Simulation summary

| crystal | symmetry | case | experiment | method | remark | result |
|---|---|---|---|---|---|---|
| layered alpha-AlLiO2 | - | (11-20) face, film thickness 4.2 Å | - | PBE0@PBE | - | calculated smallest direct gap 4.900 eV |
| orthorhombic ordered Hf0.25Zr0.25Ti0.5O2 | Pmm2 | - | - | PBEsol | - | calculated widest gap near the Fermi level 2.059 eV; calculated gap between filled and empty levels 2.059 eV |
| Ag3ClBr2 | P-3m1 | Hg substituting for Ag (next to 3 Br and 3 Cl), 1 in 12 | - | r2SCAN | - | substitution energy 0.80 eV |
| beta-GaN | - | (110) face, film thickness 11.1 Å | GaN (P63mc): electron affinity = 4 eV | MS2 | - | electron affinity 4.15 eV |
| rhombohedral CoFeSi4 | R-3m | (11-20) face, film thickness 5.6 Å | - | PBE | doubtful | work function 4.62 eV |
| tetragonal ordered Ni3Ge0.5Si0.5 | P4/mmm | - | - | WC | doubtful | density of states within about 0.4 eV of the Fermi level 0.572 states/eV per atom |
| rhombohedral AgBi2IrLu2 | R3m | Ru_Ir, 1 out of 4 | - | PBE | - | substitution energy 0.91 eV |
| trigonal CGeSi4 | P3m1 | - | - | LDA | - | density of states within about 0.4 eV of the Fermi level 0.137 states/eV per atom |
| rock salt NTi | - | - | formation enthalpy = -337.9 kJ/mol (B1, 298.15 K) | PBEsol | - | energy of formation -1.96 eV per atom |
| B2 RuTi | - | - | - | PBEsol | - | density of states within about 0.2 eV of the Fermi level 0.271 states/eV per atom; mean Fermi velocity 6.340 10⁵ m/s |
| orthorhombic ordered Sn0.25Si0.75 | Fmm2 | (010) face, H-terminated 14.5 Å slab | - | r2SCAN | - | surface energy relative to the bulk and H2 molecules 0.320 J/m² |
| orthorhombic ordered Y2Se0.5S0.5Te2 | Imm2 | - | - | LDA | - | mean distance from S to its 3 nearest neighbours 2.519 Å |
| tetragonal BaMg2Pb2 | P4/nmm | - | - | vdW-DF-C09 | doubtful | density of states within about 0.4 eV of the Fermi level 0.246 states/eV per atom |
| tetragonal AsGa2InP2 | P4mm | - | - | r2SCAN | - | calculated band gap 0.00 eV |
| Au3AlGa2Te6 | Cm | - | - | PBE | - | volume 32.9 Å³ per atom |
| trigonal ordered W0.5Mo0.5S1.5Te0.5 | P3m1 | W_Mo^{0} (site 2 of 2), 48-atom host supercell, chemical potentials taken from the elemental phases | - | PBE+D3(BJ) | - | defect formation energy 0.15 eV |
| monoclinic ordered W0.5Mo0.5O3 | Pm | - | - | rVV10 | doubtful | mean electron mass 0.85 electron masses |
| Zn2TeSe | P-4m2 | - | ZnSe0.5Te0.5 (alloy, F-43m): band gap = 2.12 eV | HSE06@PBE | - | calculated band gap 1.89 eV |
| Ga4Al3InSb8 | R3m | - | - | r2SCAN | doubtful: it includes the strain energy of another functional's geometry | energy of formation -0.23 eV per atom |
| ScSbO4 | Cmmm | Sn substituting for Sc, 1 in 4 | - | PBE | - | lattice constant a 6.709 Å; lattice constant b 6.942 Å; lattice constant c 3.219 Å; mean distance from the doped site to its 6 nearest neighbours 2.106 Å; change in volume per atom 1.849 % |
| monoclinic Ag2Mg | C2/m | V_Mg^{0}, 36-atom cell, Ag-rich growth conditions | - | PET-MAD-S 1.6 (machine-learned potential) | - | defect formation energy 0.87 eV |
| Ti2PBr | P-6m2 | under +2% of biaxial strain in the (0001) plane (on the ordered crystal's own axes) | - | r2SCAN | - | density of states within about 0.4 eV of the Fermi level 0.869 states/eV per atom |
| monoclinic BrPRu2S2 | P21 | Te_Br, 1 out of 4 | - | LDA | doubtful | density of states within about 0.4 eV of the Fermi level 0.275 states/eV per atom |
| NaCl-type CaTe | - | (001) face, film thickness 15.7 Å | CaTe (Fm-3m): electron affinity = 3.53 eV (temperature dependence of conductivity and thermionic emission) | PBEsol | - | electron affinity 3.09 eV |
| BaSrNb2O6 | Cmmm | neutral H interstitial, 30-atom cell, from the pure elements | - | MACE-MPA-0 (machine-learned potential) | - | defect formation energy 1.19 eV |
| tetragonal ordered PbS0.8Se0.2 | I4/mmm | - | - | LDA | - | shear modulus (Hill average) 33.13 GPa; Young's modulus (Hill average) 84.55 GPa; elastic constant C11 105.0 GPa; elastic constant C12 68.31 GPa; elastic constant C13 15.10 GPa; elastic constant C33 159.3 GPa |
| tetragonal Al2As3Ga | I-4m2 | (100) face, film thickness 10.0 Å | - | TPSS | - | electron affinity 4.45 eV |
| rhombohedral Pb4SeSnTe4 | R3m | (11-20) face, film thickness 4.5 Å | - | PBEsol | - | ionization potential 4.71 eV |
| Ga2Al2As3P | Fmm2 | - | - | PW91 | - | energy of mixing from GaAlAs2 and GaAlP2 in the P-4m2 structure 3.782 meV/atom |
| YNi5 | P6/mmm | - | - | LDA | - | density of states within about 0.4 eV of the Fermi level 1.050 states/eV per atom; spin polarisation near the Fermi level -28.07 %; largest spin moment on one atom 0.329 μB |
| orthorhombic F3HHf2Te2 | Fmmm | - | - | PBE | doubtful: the gap is so narrow that the bands may be crossed or inverted | calculated band gap 0.07 eV |
| rhombohedral CdF6Sn | R-3 | at a (0001) biaxial strain of +3% | - | PBE | - | calculated widest gap near the Fermi level 3.858 eV; calculated gap between filled and empty levels 3.858 eV |